DFT results

HSE run on Pd3K2Te4 (space group P4/nmm) finished: calculated band-gap energy = 1.0 eV
HSE run on Cd2BaP2 (space group P-3m1) finished: calculated band-gap energy = 1.5 eV; vs experimental value: band gap = 1.51 eV (extrapolated with Varshni's formula, for 0 K, by photoluminescence)
DD-RSH-CAM run on Rh2O3(II)-type Al2O3 finished: calculated band-gap energy = 9.3 eV; vs experimental value: Al2O3 (sapphire, R-3c): band gap = 9.0 eV
r²SCAN run on MgLiNa2B6C6 (space group R3) finished: calculated band-gap energy = 0.0 eV
r²SCAN+rVV10 run on SF7B (space group P6_3mc) finished: calculated band-gap energy = 6.4 eV
HSE run on W2Cd2K2Te4Br3Cl3 (space group R3) finished: calculated band-gap energy = 1.4 eV
HSE run on MoTe2 (space group R-3m) finished: calculated band-gap energy = 1.3 eV; vs experimental value: MoTe2 (2H, P63/mmc): band gap = 0.88 eV (300 K, infrared measurement at ambient conditions)
an optimally tuned hybrid with spin-orbit coupling run on ordered In0.5Ga0.5P (space group Pna2_1) finished: calculated band-gap energy = 2.0 eV; vs experimental value: In0.5Ga0.5P (alloy, F-43m): band gap = 1.9 eV (298 K, direct, random alloy (disordered Ga/In))